r²SCAN+rVV10 predicts that Nb2CAs MAX phase (space group P63/mmc) has a density of states within about 0.2 eV of the Fermi level of 0.328 states/eV per atom.
r²SCAN+rVV10 predicts that Ga2SeS (space group P-6m2, #187) (biaxial ε∥ = -2.4%, (0001) plane) has a hole mass (harmonic mean over directions) of 0.429 m_e, an energy relative to the unstrained cell of 12.61 meV/atom and a mean in-plane stress, positive in tension of -3.672 GPa.
PBEsol gives Cu3Zn2S5 (space group I4/mmm, #139) (remark: without LO-TO splitting) a highest zone-center phonon frequency of 284 cm-1.
PET-OMat-S (machine-learned potential) predicts that B1 carborundum (+3.6% strain applied along the [111] axis) (remark: without LO-TO splitting) has a highest zone-center phonon frequency of 352 cm-1. Measurements on unstrained SiC (3C (zinc blende), F-43m) find a highest zone-centre phonon of 797.5 cm⁻¹ (292 K, FTIR reflectance).